Cu3VS4 (space group P-43m) (temperature: 300) was studied in Boltzmann equation in PET-MAD, on a structure that the potential relaxed and DFT didn't, where its share of the lattice thermal conductivity that is tunnelling between modes at 300 K by the Boltzmann equation in a learned potential equals 1.30 %, its share of the heat-carrying phonons' scattering that is by four-phonon collisions at 300 K by the Boltzmann equation in a learned potential equals 14.0 %, its free path beyond which half of the heat is carried at 300 K by the Boltzmann equation in a learned potential equals 137.0 nm, its lattice thermal conductivity along a at 300 K by the Boltzmann equation in a learned potential equals 8.30 W/(m K), its lattice thermal conductivity along b at 300 K by the Boltzmann equation in a learned potential equals 8.30 W/(m K) and its lattice thermal conductivity along c at 300 K by the Boltzmann equation in a learned potential equals 8.30 W/(m K).

Cu4MgTa3O12 (space group R3) (temperature: 300) was studied in Boltzmann equation in PET-OMat, on a structure that the potential relaxed and DFT didn't, where its share of the lattice thermal conductivity that is tunnelling between modes at 300 K by the Boltzmann equation in a learned potential equals 23.36 %, its share of the heat-carrying phonons' scattering that is by four-phonon collisions at 300 K by the Boltzmann equation in a learned potential equals 6.4 %, its free path beyond which half of the heat is carried at 300 K by the Boltzmann equation in a learned potential equals 14.4 nm, its lattice thermal conductivity along a at 300 K by the Boltzmann equation in a learned potential equals 2.32 W/(m K), its lattice thermal conductivity along b at 300 K by the Boltzmann equation in a learned potential equals 2.32 W/(m K) and its lattice thermal conductivity along c at 300 K by the Boltzmann equation in a learned potential equals 3.06 W/(m K).

Within Boltzmann equation in PET-MAD, on a structure that the potential relaxed and DFT didn't, LiTlCuInTe4 (space group I-4) (temperature: 300) is found to have a share of the lattice thermal conductivity that is tunnelling between modes at 300 K by the Boltzmann equation in a learned potential of 1.13 %, a share of the heat-carrying phonons' scattering that is by four-phonon collisions at 300 K by the Boltzmann equation in a learned potential of 19.2 %, a free path beyond which half of the heat is carried at 300 K by the Boltzmann equation in a learned potential of 123.6 nm, a lattice thermal conductivity along a at 300 K by the Boltzmann equation in a learned potential of 4.02 W/(m K), a lattice thermal conductivity along b at 300 K by the Boltzmann equation in a learned potential of 4.02 W/(m K) and a lattice thermal conductivity along c at 300 K by the Boltzmann equation in a learned potential of 3.75 W/(m K).

Ba2PbSi3O9 (space group P-1) (temperature: 300) was studied in Boltzmann equation in PET-MAD, on a structure that the potential relaxed and DFT didn't, where its share of the lattice thermal conductivity that is tunnelling between modes at 300 K by the Boltzmann equation in a learned potential equals 21.68 %, its share of the heat-carrying phonons' scattering that is by four-phonon collisions at 300 K by the Boltzmann equation in a learned potential equals 9.0 %, its free path beyond which half of the heat is carried at 300 K by the Boltzmann equation in a learned potential equals 11.2 nm, its lattice thermal conductivity along a at 300 K by the Boltzmann equation in a learned potential equals 1.32 W/(m K), its lattice thermal conductivity along b at 300 K by the Boltzmann equation in a learned potential equals 0.99 W/(m K) and its lattice thermal conductivity along c at 300 K by the Boltzmann equation in a learned potential equals 1.14 W/(m K).

Within Boltzmann equation in PET-OMAD, on a structure that the potential relaxed and DFT didn't, Cu3Au3Nb2Se8 (space group R3m) (temperature: 300) is found to have a share of the lattice thermal conductivity that is tunnelling between modes at 300 K by the Boltzmann equation in a learned potential of 20.19 %, a share of the heat-carrying phonons' scattering that is by four-phonon collisions at 300 K by the Boltzmann equation in a learned potential of 25.4 %, a free path beyond which half of the heat is carried at 300 K by the Boltzmann equation in a learned potential of 9.2 nm, a lattice thermal conductivity along a at 300 K by the Boltzmann equation in a learned potential of 0.46 W/(m K), a lattice thermal conductivity along b at 300 K by the Boltzmann equation in a learned potential of 0.46 W/(m K) and a lattice thermal conductivity along c at 300 K by the Boltzmann equation in a learned potential of 0.53 W/(m K).

stannous sulfide (space group P2_13) (temperature: 300) was studied in Boltzmann equation in PET-MAD, on a structure that the potential relaxed and DFT didn't, where its share of the lattice thermal conductivity that is tunnelling between modes at 300 K by the Boltzmann equation in a learned potential equals 3.39 %, its share of the heat-carrying phonons' scattering that is by four-phonon collisions at 300 K by the Boltzmann equation in a learned potential equals 4.1 %, its free path beyond which half of the heat is carried at 300 K by the Boltzmann equation in a learned potential equals 25.3 nm, its lattice thermal conductivity along a at 300 K by the Boltzmann equation in a learned potential equals 2.65 W/(m K), its lattice thermal conductivity along b at 300 K by the Boltzmann equation in a learned potential equals 2.65 W/(m K) and its lattice thermal conductivity along c at 300 K by the Boltzmann equation in a learned potential equals 2.65 W/(m K). As measured, SnS (Pnma) has a thermal conductivity of 1.23 W/(m K) (polycrystal, 295 K, less the electrons' part, laser flash) and a thermal conductivity of 2.42 W/(m K) (single crystal, 300 K, light flash and DSC).

Within Boltzmann equation in PET-MAD, on a structure that the potential relaxed and DFT didn't, NaAg3NiPdO6 (space group R3c) (temperature: 300) is found to have a share of the lattice thermal conductivity that is tunnelling between modes at 300 K by the Boltzmann equation in a learned potential of 4.81 %, a share of the heat-carrying phonons' scattering that is by four-phonon collisions at 300 K by the Boltzmann equation in a learned potential of 16.6 %, a free path beyond which half of the heat is carried at 300 K by the Boltzmann equation in a learned potential of 20.8 nm, a lattice thermal conductivity along a at 300 K by the Boltzmann equation in a learned potential of 7.17 W/(m K), a lattice thermal conductivity along b at 300 K by the Boltzmann equation in a learned potential of 7.17 W/(m K) and a lattice thermal conductivity along c at 300 K by the Boltzmann equation in a learned potential of 9.34 W/(m K).

Within Boltzmann equation in PET-MAD, on a structure that the potential relaxed and DFT didn't, NaTaO2 (space group P6_3/mmc) (temperature: 300) is found to have a share of the lattice thermal conductivity that is tunnelling between modes at 300 K by the Boltzmann equation in a learned potential of 0.26 %, a share of the heat-carrying phonons' scattering that is by four-phonon collisions at 300 K by the Boltzmann equation in a learned potential of 7.5 %, a free path beyond which half of the heat is carried at 300 K by the Boltzmann equation in a learned potential of 67.2 nm, a lattice thermal conductivity along a at 300 K by the Boltzmann equation in a learned potential of 63.05 W/(m K), a lattice thermal conductivity along b at 300 K by the Boltzmann equation in a learned potential of 63.05 W/(m K) and a lattice thermal conductivity along c at 300 K by the Boltzmann equation in a learned potential of 8.79 W/(m K).

La2Hf2O5S2 (space group I4/mmm) (temperature: 300) was studied in Boltzmann equation in PET-MAD, on a structure that the potential relaxed and DFT didn't, where its share of the lattice thermal conductivity that is tunnelling between modes at 300 K by the Boltzmann equation in a learned potential equals 3.06 %, its share of the heat-carrying phonons' scattering that is by four-phonon collisions at 300 K by the Boltzmann equation in a learned potential equals 5.5 %, its free path beyond which half of the heat is carried at 300 K by the Boltzmann equation in a learned potential equals 51.7 nm, its lattice thermal conductivity along a at 300 K by the Boltzmann equation in a learned potential equals 10.31 W/(m K), its lattice thermal conductivity along b at 300 K by the Boltzmann equation in a learned potential equals 10.31 W/(m K) and its lattice thermal conductivity along c at 300 K by the Boltzmann equation in a learned potential equals 4.15 W/(m K).

AgAlSi2As4 (space group I-4) (temperature: 300) was studied in Boltzmann equation in PET-MAD, on a structure that the potential relaxed and DFT didn't, where its share of the lattice thermal conductivity that is tunnelling between modes at 300 K by the Boltzmann equation in a learned potential equals 1.34 %, its share of the heat-carrying phonons' scattering that is by four-phonon collisions at 300 K by the Boltzmann equation in a learned potential equals 12.8 %, its free path beyond which half of the heat is carried at 300 K by the Boltzmann equation in a learned potential equals 95.4 nm, its lattice thermal conductivity along a at 300 K by the Boltzmann equation in a learned potential equals 8.22 W/(m K), its lattice thermal conductivity along b at 300 K by the Boltzmann equation in a learned potential equals 8.22 W/(m K) and its lattice thermal conductivity along c at 300 K by the Boltzmann equation in a learned potential equals 5.98 W/(m K).

YScB2O6 (space group R-3) (temperature: 300, grain: 20) was studied in Boltzmann equation in PET-MAD, on a structure that the potential relaxed and DFT didn't, where its share of the lattice thermal conductivity that is tunnelling between modes at 300 K by the Boltzmann equation in a learned potential equals 5.08 %, its share of the heat-carrying phonons' scattering that is by four-phonon collisions at 300 K by the Boltzmann equation in a learned potential equals 5.8 %, its free path beyond which half of the heat is carried at 300 K by the Boltzmann equation in a learned potential equals 26.8 nm, its lattice thermal conductivity along a at 300 K by the Boltzmann equation in a learned potential equals 7.90 W/(m K), its lattice thermal conductivity along b at 300 K by the Boltzmann equation in a learned potential equals 7.90 W/(m K) and its lattice thermal conductivity along c at 300 K by the Boltzmann equation in a learned potential equals 8.60 W/(m K).

Within Boltzmann equation in PET-MAD, on a structure that the potential relaxed and DFT didn't, Lu5Y5Ni4Pt4Cu2Pb2Sb8 (space group I-4) (temperature: 300) is found to have a share of the lattice thermal conductivity that is tunnelling between modes at 300 K by the Boltzmann equation in a learned potential of 16.00 %, a share of the heat-carrying phonons' scattering that is by four-phonon collisions at 300 K by the Boltzmann equation in a learned potential of 3.0 %, a free path beyond which half of the heat is carried at 300 K by the Boltzmann equation in a learned potential of 67.9 nm, a lattice thermal conductivity along a at 300 K by the Boltzmann equation in a learned potential of 1.71 W/(m K), a lattice thermal conductivity along b at 300 K by the Boltzmann equation in a learned potential of 1.71 W/(m K) and a lattice thermal conductivity along c at 300 K by the Boltzmann equation in a learned potential of 1.88 W/(m K).

Within Boltzmann equation in PET-MAD, on a structure that the potential relaxed and DFT didn't, Ag3Cd3Ga11Te20 (space group R3) (temperature: 300) is found to have a share of the lattice thermal conductivity that is tunnelling between modes at 300 K by the Boltzmann equation in a learned potential of 19.55 %, a share of the heat-carrying phonons' scattering that is by four-phonon collisions at 300 K by the Boltzmann equation in a learned potential of 20.4 %, a free path beyond which half of the heat is carried at 300 K by the Boltzmann equation in a learned potential of 86.7 nm, a lattice thermal conductivity along a at 300 K by the Boltzmann equation in a learned potential of 0.50 W/(m K), a lattice thermal conductivity along b at 300 K by the Boltzmann equation in a learned potential of 0.50 W/(m K) and a lattice thermal conductivity along c at 300 K by the Boltzmann equation in a learned potential of 0.59 W/(m K).

Within Boltzmann equation in PET-OMat, on a structure that the potential relaxed and DFT didn't, Pb2Mn3O8 (space group C2/m) (temperature: 300) is found to have a share of the lattice thermal conductivity that is tunnelling between modes at 300 K by the Boltzmann equation in a learned potential of 4.70 %, a share of the heat-carrying phonons' scattering that is by four-phonon collisions at 300 K by the Boltzmann equation in a learned potential of 4.2 %, a free path beyond which half of the heat is carried at 300 K by the Boltzmann equation in a learned potential of 21.2 nm, a lattice thermal conductivity along a at 300 K by the Boltzmann equation in a learned potential of 2.31 W/(m K), a lattice thermal conductivity along b at 300 K by the Boltzmann equation in a learned potential of 5.51 W/(m K) and a lattice thermal conductivity along c at 300 K by the Boltzmann equation in a learned potential of 7.78 W/(m K).

BaGaSiH (space group P3m1) (temperature: 300) was studied in Boltzmann equation in PET-MAD, on a structure that the potential relaxed and DFT didn't, where its share of the lattice thermal conductivity that is tunnelling between modes at 300 K by the Boltzmann equation in a learned potential equals 0.00 %, its share of the heat-carrying phonons' scattering that is by four-phonon collisions at 300 K by the Boltzmann equation in a learned potential equals 12.0 %, its free path beyond which half of the heat is carried at 300 K by the Boltzmann equation in a learned potential equals 89.6 nm, its lattice thermal conductivity along a at 300 K by the Boltzmann equation in a learned potential equals 9.55 W/(m K), its lattice thermal conductivity along b at 300 K by the Boltzmann equation in a learned potential equals 9.55 W/(m K) and its lattice thermal conductivity along c at 300 K by the Boltzmann equation in a learned potential equals 7.37 W/(m K).

LiNbOF4 (space group P4/n) (temperature: 300) was studied in Boltzmann equation in PET-MAD, on a structure that the potential relaxed and DFT didn't, where its share of the lattice thermal conductivity that is tunnelling between modes at 300 K by the Boltzmann equation in a learned potential equals 16.20 %, its share of the heat-carrying phonons' scattering that is by four-phonon collisions at 300 K by the Boltzmann equation in a learned potential equals 19.7 %, its free path beyond which half of the heat is carried at 300 K by the Boltzmann equation in a learned potential equals 4.3 nm, its lattice thermal conductivity along a at 300 K by the Boltzmann equation in a learned potential equals 1.37 W/(m K), its lattice thermal conductivity along b at 300 K by the Boltzmann equation in a learned potential equals 1.37 W/(m K) and its lattice thermal conductivity along c at 300 K by the Boltzmann equation in a learned potential equals 4.21 W/(m K).

Within Boltzmann equation in PET-OMat, on a structure that the potential relaxed and DFT didn't, LiNi3O6 (space group C2/m) (temperature: 300) is found to have a share of the lattice thermal conductivity that is tunnelling between modes at 300 K by the Boltzmann equation in a learned potential of 5.89 %, a share of the heat-carrying phonons' scattering that is by four-phonon collisions at 300 K by the Boltzmann equation in a learned potential of 20.0 %, a free path beyond which half of the heat is carried at 300 K by the Boltzmann equation in a learned potential of 9.9 nm, a lattice thermal conductivity along a at 300 K by the Boltzmann equation in a learned potential of 11.03 W/(m K), a lattice thermal conductivity along b at 300 K by the Boltzmann equation in a learned potential of 10.66 W/(m K) and a lattice thermal conductivity along c at 300 K by the Boltzmann equation in a learned potential of 2.14 W/(m K).

Ba3Si4S (space group I4/mcm) (temperature: 300) was studied in Boltzmann equation in PET-MAD, on a structure that the potential relaxed and DFT didn't, where its share of the lattice thermal conductivity that is tunnelling between modes at 300 K by the Boltzmann equation in a learned potential equals 5.47 %, its share of the heat-carrying phonons' scattering that is by four-phonon collisions at 300 K by the Boltzmann equation in a learned potential equals 9.9 %, its free path beyond which half of the heat is carried at 300 K by the Boltzmann equation in a learned potential equals 22.0 nm, its lattice thermal conductivity along a at 300 K by the Boltzmann equation in a learned potential equals 1.83 W/(m K), its lattice thermal conductivity along b at 300 K by the Boltzmann equation in a learned potential equals 1.83 W/(m K) and its lattice thermal conductivity along c at 300 K by the Boltzmann equation in a learned potential equals 1.93 W/(m K).

Within Boltzmann equation in PET-MAD, on a structure that the potential relaxed and DFT didn't, MgGeB2O6 (space group R-3) (temperature: 300) is found to have a share of the lattice thermal conductivity that is tunnelling between modes at 300 K by the Boltzmann equation in a learned potential of 1.99 %, a share of the heat-carrying phonons' scattering that is by four-phonon collisions at 300 K by the Boltzmann equation in a learned potential of 3.3 %, a free path beyond which half of the heat is carried at 300 K by the Boltzmann equation in a learned potential of 33.0 nm, a lattice thermal conductivity along a at 300 K by the Boltzmann equation in a learned potential of 19.23 W/(m K), a lattice thermal conductivity along b at 300 K by the Boltzmann equation in a learned potential of 19.23 W/(m K) and a lattice thermal conductivity along c at 300 K by the Boltzmann equation in a learned potential of 11.72 W/(m K).

osmium(IV) sulfide (space group Pa-3) (temperature: 300) was studied in Boltzmann equation in PET-MAD, on a structure that the potential relaxed and DFT didn't, where its share of the lattice thermal conductivity that is tunnelling between modes at 300 K by the Boltzmann equation in a learned potential equals 0.71 %, its share of the heat-carrying phonons' scattering that is by four-phonon collisions at 300 K by the Boltzmann equation in a learned potential equals 7.6 %, its free path beyond which half of the heat is carried at 300 K by the Boltzmann equation in a learned potential equals 94.4 nm, its lattice thermal conductivity along a at 300 K by the Boltzmann equation in a learned potential equals 30.80 W/(m K), its lattice thermal conductivity along b at 300 K by the Boltzmann equation in a learned potential equals 30.80 W/(m K) and its lattice thermal conductivity along c at 300 K by the Boltzmann equation in a learned potential equals 30.80 W/(m K).

Within Boltzmann equation in PET-MAD, on a structure that the potential relaxed and DFT didn't, Pt2HfO6 (space group P-31m) (temperature: 300) is found to have a share of the lattice thermal conductivity that is tunnelling between modes at 300 K by the Boltzmann equation in a learned potential of 1.00 %, a share of the heat-carrying phonons' scattering that is by four-phonon collisions at 300 K by the Boltzmann equation in a learned potential of 3.0 %, a free path beyond which half of the heat is carried at 300 K by the Boltzmann equation in a learned potential of 104.1 nm, a lattice thermal conductivity along a at 300 K by the Boltzmann equation in a learned potential of 32.38 W/(m K), a lattice thermal conductivity along b at 300 K by the Boltzmann equation in a learned potential of 32.38 W/(m K) and a lattice thermal conductivity along c at 300 K by the Boltzmann equation in a learned potential of 21.22 W/(m K).